brunogeierite (iron orthogermanate) | PBE0 | unit cell dimension a: 8.420 Å [expt.: a = 8.411 Å (spinel)]
cubic strontium fluoride | HSE06+D3 | unit cell dimension a: 5.756 Å [expt.: a = 5.784 Å (fluorite type)]
Ge1 In2 Li2 S6 (Cc) | PBE0 | unit cell dimension a: 12.300 Å | cell length b: 7.179 Å | c lattice constant: 12.244 Å | β: 109.97 ° [expt.: a = 12.165, b = 7.084, c = 12.131 Å (single crystal, 296 K, single-crystal diffraction, on the paper's own axes)]
antifluorite sodium selenide | PBEsol | unit cell dimension a: 6.773 Å [expt.: a = 6.823 Å (antifluorite)]